DFT results

r²SCAN gives tetragonal Mn₃Nb₂Ti in P4/mmm (remark: doubtful: it includes the strain energy of another functional's geometry) a heat of formation of -0.03 eV/atom.
HSE06 predicts that hexagonal GaAgSc in P6₃/mmc (remark: doubtful: it includes the strain energy of another functional's geometry) has a heat of formation of -0.46 eV/atom.
PBEsol gives tetragonal Cu₂SrAsSb in P4/nmm a heat of formation of -0.50 eV/atom.
PBEsol gives tetragonal Ag₅Pt₄ in I4/mmm a heat of formation of 0.03 eV/atom.
r2SCAN+rVV10 gives TaCoTe5 in Cmcm a heat of formation of -0.25 eV/atom.
r2SCAN+D3(BJ) gives rhombohedral RuTi₄ in R3̄m a heat of formation of -0.37 eV/atom.
r2SCAN+SOC gives orthorhombic Al₂GaP₃ in C222₁ (remark: doubtful: it includes the strain energy of another functional's geometry) a heat of formation of -0.67 eV/atom.
SOGGA predicts that rhombohedral Ga₃In₂AsSb₄ in R3m (remark: doubtful: it includes the strain energy of another functional's geometry) has a heat of formation of -0.07 eV/atom.
PBEsol gives tetragonal Al₅Co₄Ir in P4/mmm a heat of formation of -0.68 eV/atom.
rev-vdW-DF2 gives YNi2Ga in R-3m (remark: doubtful: it includes the strain energy of another functional's geometry) a heat of formation of -0.56 eV/atom.
PBEsol gives V3GaC in Cmcm a heat of formation of -0.48 eV/atom.
rVV10 predicts that monoclinic WTa₄Se₁₀ in Cm has a heat of formation of -0.68 eV/atom.
rSCAN predicts that monoclinic Fe₄VTa₃P₄ in Pm (remark: doubtful: it includes the strain energy of another functional's geometry) has a heat of formation of -0.75 eV/atom.
r²SCAN gives Zr4CoNi3Si4 in Pm a heat of formation of -0.91 eV/atom.
MACE-MPA-0 (machine-learned potential) predicts that Sr2MnRh4Sb3 in P-4m2 (remark: not the ground state) has a heat of formation of -0.64 eV/atom.
r²SCAN gives monoclinic HfSrBaS₄ in P2₁/m a heat of formation of -2.14 eV/atom.
PBEsol gives Sc4Ni8Pt8Zn3Au in Fmm2 a heat of formation of -0.60 eV/atom.
HSE06 predicts that trigonal Al₆CuNiPt₂ in P3m1 (remark: doubtful: it includes the strain energy of another functional's geometry) has a heat of formation of -0.82 eV/atom.
HSE06 predicts that hexagonal Mo₇TiN₈ in P6̄m2 has a heat of formation of -0.54 eV/atom.
LDA gives monoclinic Y₄SbBi₃ in P2/c (remark: doubtful: it includes the strain energy of another functional's geometry) a heat of formation of -1.08 eV/atom.
MACE-MPA-0 (machine-learned potential) predicts that cubic Al₁₆Ir₇Ti₆ in Fm3̄m has a heat of formation of -0.76 eV/atom.
BEEF-vdW gives orthorhombic SnMgCs₂ in Cmcm a heat of formation of -0.17 eV/atom.
r²SCAN predicts that orthorhombic Pb₅STe₂Se₂ in Imm2 has a heat of formation of -0.58 eV/atom.
MS-PBEl predicts that hexagonal Ga₃PdCa₃Ge₂ in P6̄2m (remark: doubtful: it includes the strain energy of another functional's geometry) has a heat of formation of -0.62 eV/atom.
HSE06 predicts that Ba2TiO4 in P21/c has a heat of formation of -3.13 eV/atom. Experimentally, it has a formation enthalpy of -2243 kJ/mol.
r²SCAN gives Nb6TeS in Pm-3 a heat of formation of -0.19 eV/atom.
PBEsol predicts that HfTi3C4 in Cmce has a heat of formation of -0.41 eV/atom.
LDA gives rhombohedral PbSnO₃ in R3̄ a heat of formation of -1.60 eV/atom.
TPSS predicts that orthorhombic CoVSi in Pnma (remark: doubtful: it includes the strain energy of another functional's geometry) has a heat of formation of -0.63 eV/atom.
PBEsol predicts that orthorhombic Zn₃Mg₂O₅ in Imm2 has a heat of formation of -1.94 eV/atom.
PET-OMat-S (machine-learned potential) gives monoclinic Sc₅RbTe₇Se in Cm a heat of formation of -1.32 eV/atom.
MACE-MPA-0 (machine-learned potential) predicts that Mo2CoNi3Si6 in Pm has a heat of formation of -0.23 eV/atom.